{"compound": "V₂ZrO₆H₂", "system": "neutral point defect Va_V in a sheet, 33-atom supercell", "method": "DFT-PBE", "separation of the outermost nuclei along the surface normal [Å]": 6.516, "average outward relaxation of the first-neighbor shell around the defect [Å]": -0.680, "maximum host-atom displacement [Å]": 1.729}
{"compound": "Be3LaYAs4", "space_group": "P-6m2", "method": "MACE-MPA-0 (machine-learned potential)", "arithmetic mean of the Voigt and Reuss shear moduli [GPa]": 32.76, "Hill-averaged Young's modulus [GPa]": 83.04, "elastic constant C11 [GPa]": 113.6, "elastic constant C12 [GPa]": 38.41, "elastic constant C13 [GPa]": 28.27, "elastic constant C33 [GPa]": 119.0}
{"compound": "trigonal Ti₂HfSi₃C₆", "space_group": "P31m, no. 157", "system": "neutral point defect v_Ti, 36-atom supercell", "method": "DFT-PBEsol", "remark": "doubtful: the moment doesn't fit the electron count, so bands are partly filled on this k-mesh", "cell spin magnetic moment [μ_B]": 1.882, "maximum local spin moment [μ_B]": 0.339}
{"compound": "4H-tin(IV) sulfide", "system": "point defect As_S (site 2 of 2), 1/16 substitution", "method": "PBE+D3(BJ)", "a [Å]": 3.664, "length of lattice vector c [Å]": 11.62, "mean distance between the dopant and its 3 nearest neighbours [Å]": 2.742, "relative change in volume per atom [%]": 0.114}
{"compound": "monoclinic W₆C₅ (110) surface", "space_group": "C2/m, no. 12", "system": "8.7 Å thick", "method": "DFT-PBEsol", "average nearest-neighbour interatomic distance [Å]": 2.022, "slab thickness between the outermost nuclei [Å]": 7.596, "minimum interatomic distance [Å]": 1.955}
{"compound": "LiF (lithium fluoride)", "method": "r2SCAN+D3(BJ)-ATM", "mean atomic volume [Å^3/atom]": 7.8, "expt.": "volume 8.17 Å³/atom (diffraction)"}
{"compound": "cubic ordered Sc₀.₇₅Al₀.₂₅N", "space_group": "Pm3̄m, no. 221", "method": "PET-OMAD-S (machine-learned potential)", "highest Γ-point phonon frequency of the simulation cell [1/cm]": 572.9, "alloy formation enthalpy from the Fm3̄m parent compounds ScN and AlN [meV/atom]": 126.3}
{"compound": "MoIrCuAl6", "space_group": "I4mm", "system": "(100) surface, 8.0 Å film", "method": "DFT (LDA)", "electronic density of states near the Fermi level (within about 0.2 eV) [states/eV per atom]": 0.495}